At the rVV10 level, WSnSe4 [P3m1] shows a volume per atom of 25 Å³ per atom.

At the DFT (PBEsol) level, Sc2ZnAl [P4/mmm] shows a density of electronic states g(E) within roughly 0.2 eV on either side of the Fermi level of 0.633 states/eV per atom and a ⟨v_F⟩ of 3.227 10⁵ m/s.

According to r2SCAN meta-GGA, HfSnSi2O8 [Immm] has a computed band gap of 3.3 eV.

According to rSCAN, an ultrathin sheet of NbWS4 (+1% equibiaxial in-plane strain) has a work function φ of 6.1 eV.

At the DFT (PBEsol) level, WC-type NbN [P-6m2] (remark: doubtful) shows an intraband plasma energy for polarisation parallel to the c axis of 1.415 eV. In the lab, NbN (Fm-3m) shows a plasma energy of 10.6 eV (film, ellipsometry).

According to PBE0@PBE, HfZr3Se8 [P-4m2] (at 2 GPa) (remark: doubtful: the step to a band edge, which was taken from another method's bands, may not hold here) has a computed band gap of 1.7 eV.

According to GW (G0W0 from PBE), rock-salt CaSe [Fm-3m] has a computed E_g^dir of 4.602 eV. Experiment gives CaSe (Fm-3m) a smallest direct gap of 4.9 eV (NaCl type, single crystal, 2 K, direct gap at X point).

At the PET-OMAD-S (machine-learned potential) level, ZnSiN2 [P3m1] (remark: without LO-TO splitting) shows an ω_max(Γ) of 1004 cm^-1.

At the PET-MAD-S 1.6 (machine-learned potential) level, Ga3Al3P5As [Pmm2] (+0.5% [100] uniaxial strain) shows a ΔE vs. the undeformed cell of 0.203 meV atom⁻¹ and a stress along the uniaxial loading direction (positive for tension) of 0.611 GPa.

At the vdW-DF-C09 level, Sr2RuSnO6 [I4/m] shows a density of electronic states g(E) within roughly 0.2 eV on either side of the Fermi level of 0.486 states/eV per atom, a spin polarization near the Fermi level of -98.37 % and a maximum spin magnetic moment on a single atom of 1.314 μB.

According to PET-OMat-S (machine-learned potential), Co2OTe [P3m1] (+1.2% uniaxial strain along [11-20]) (remark: doubtful: it relaxed to a cell whose proportions differ from the given one's by over 8%) has a volume per atom of 17 Å³ per atom.

At the PET-OMat-S (machine-learned potential) level, YbMg2Sb2 [P-3m1] (remark: doubtful: it relaxed to a cell whose proportions differ from the given one's by over 8%) shows a volume per atom of 27 Å³ per atom. In experiments on it, the volume is 28.24 Å³/atom (diffraction).

According to MACE-MPA-0 (machine-learned potential), ordered Al0.5InGa0.5S3 [R3] has an isotropic shear modulus μ (Hill approximation) of 16.91 GPa, an E_VRH of 47.01 GPa, a stiffness matrix element C11 of 118.7 GPa, a stiffness matrix element C12 of 71.29 GPa, a stiffness matrix element C13 of 39.34 GPa and a stiffness matrix element C33 of 111.5 GPa.

At the DFT (PBEsol) level, TiTaWSi6 [P2] (-3% [001] uniaxial strain) shows a density of electronic states g(E) within roughly 0.2 eV on either side of the Fermi level of 0.342 states/eV per atom, a ΔE vs. the undeformed cell of 15.45 meV atom⁻¹ and a stress along the uniaxial loading direction (positive for tension) of -12.07 GPa.

At the DFT (PBE) level, ordered Cd0.125Hg0.25Zn0.625Te [Pm] shows a CBM effective mass of 0.07 m_0.

According to DFT (PBEsol), Ca4Bi2O [I4/mmm] (-3% [001] uniaxial strain) (remark: doubtful) has a static ε_r of 23.